DFT results

## MgCoIrSn (F-43m), +1.5% biaxial strain in the (110) plane
HLE17 results
calculated band gap: 0.0 eV

## IrNiSr2 (R3m)
r2SCAN results
formation energy: -0.2 eV per atom

## SiO2 (P21), +3% shear strain between [100] and [010]
HSE06 results
calculated band gap: 7.4 eV
experimental value: unstrained SiO2 (quartz, P3121): band gap 9.0 eV (approximate)

## TaVCo3Cu (R3m)
PBEsol results
volume: 12 Å³ per atom

## Ru4CoNi3 (Imm2)
r2SCAN results
longitudinal speed of sound in a polycrystal: 6.174 km/s
transverse speed of sound in a polycrystal: 3.163 km/s
elastic Debye temperature: 458.2 K

## LuBiO3 (R3c)
HSE06 results
formation energy: -2.4 eV per atom

## In2Si2O7 (Fd-3m), at 5 GPa
HSE06 results
volume: 9 Å³ per atom
experimental value: In2Si2O7 (C2/m) at ambient pressure: volume 11.89 Å³/atom (300 K, diffraction)

## ZnAu2Ga (P63/mmc), at 5 GPa
r2SCAN results
density of states within about 0.2 eV of the Fermi level: 0.177 states/eV per atom

## AuCuV10 (C2/m), [010], [100] shear strain component = +4.5%
WC results
density of states within about 0.4 eV of the Fermi level: 1.095 states/eV per atom

## SrCu (P63/mmc)
HSE06 results
elastic constant C33: 32.58 GPa
elastic constant C44: 7.18 GPa
Poisson's ratio (Hill average): 0.294
longitudinal speed of sound in a polycrystal: 3.082 km/s
transverse speed of sound in a polycrystal: 1.666 km/s
elastic Debye temperature: 173.9 K

## FeNiPt2 (I4/mmm)
EAM (force field) results
bulk modulus: 211 GPa

## As2O7Si (P6_3/m)
HSE06 results
calculated smallest direct gap: 5.403 eV

## NOClF4 (I4cm), at 1 GPa
r²SCAN+D3(BJ) results
remark: doubtful
hole mass (harmonic mean over directions): 5.892 m_e

## HfO5SeZr (Pm)
r²SCAN+D3(BJ) results
density: 6.721 g/cm³
mean distance to the nearest neighbour: 1.923 Å
lattice constant a: 4.051 Å
lattice constant b: 3.283 Å
lattice constant c: 7.996 Å
β of the conventional cell: 95.22 °

## Al2Ga5N7 (Imm2), ordering with Imm2 symmetry, 48% of pairs unlike
PBEsol results
energy relative to the Imm2 order with 29% unlike pairs: -1.209 meV/atom

## 1T''-vanadium ditelluride (C2/m), ε_biax = -1% in the (010) plane
rev-vdW-DF2 results
calculated band gap: 0.0 eV

## LaPd6Sb (P4/mmm)
OFR2 results
volume: 17 Å³ per atom

## CdF6Na2Zn (Fm-3m)
PBEsol results
remark: without LO-TO splitting
highest zone-center phonon: 550 cm⁻¹

## O12TaTi5 (C2/m)
BEEF-vdW results
remark: doubtful: it includes the strain energy of another functional's geometry
formation energy: -3.0 eV per atom

## lutetium pyrosilicate (C2/m), pressurized to 1.5 GPa
HSE06 results
calculated smallest direct gap: 6.544 eV
hole mass (harmonic mean over directions): 2.494 m_e
experimental value: Lu2Si2O7 (C2/m) at ambient pressure: optical gap 7.15 eV (10 K, exciton peak in synchrotron VUV luminescence excitation)

## Mo5Ni (C2/m)
HSE06 results
density of states within about 0.2 eV of the Fermi level: 0.560 states/eV per atom

## CuPZr3 (Cmcm)
HSE06 results
volume: 20 Å³ per atom

## FePt2Pd6 (C2/m), +4.5% shear strain between [001] and [010]
r2SCAN results
density of states within about 0.2 eV of the Fermi level: 0.894 states/eV per atom
spin polarisation near the Fermi level: -23.16 %
largest spin moment on one atom: 3.609 μB
energy relative to the unstrained cell: 8.793 meV/atom
shear stress: 4.219 GPa

## Mg3O8V2Zn (R-3m), +2.4% strain along the [0001] axis, no transverse cell relaxation
PBEsol+DMFT results
largest lasting moment of a d shell in the paramagnet: 0.971 μB
largest instantaneous moment of a d shell: 1.530 μB

## RuRh4Ni (Amm2)
SevenNet-l3i5 (machine-learned potential) results
lowest optical phonon at the zone centre (negative if imaginary): 81.29 cm⁻¹

## CGe3Si3Ta (P3m1)
PET-OMAD-S (machine-learned potential) results
shear modulus (Hill average): 43.93 GPa
Young's modulus (Hill average): 115.1 GPa
elastic constant C11: 170.1 GPa
elastic constant C12: 85.23 GPa
elastic constant C13: 52.37 GPa
elastic constant C33: 187.7 GPa

## Ba2CdP2 (Cmc21)
PET-MAD-S 1.6 (machine-learned potential) results
volume: 31 Å³ per atom

## MoN6TaW4 (P-6m2), +3% (11-20) biaxial strain, out-of-plane dimension fixed
r2SCAN results
calculated band gap: 0.0 eV

## Co6Nb4Ta3 (R-3m)
MACE-MPA-0 (machine-learned potential) results
formation energy: -0.2 eV per atom

## MnO4V (Cmmm)
PBEsol results
formation energy: -2.1 eV per atom

## Mo3S4Se2Te2W (P3m1), ordering with P3m1 symmetry, 4% of pairs unlike
rev-vdW-DF2 results
calculated band gap: 0.0 eV

## Cl3OP (Pmn2_1), pressurized to 3 GPa
HSE06+D3 results
volume: 23 Å³ per atom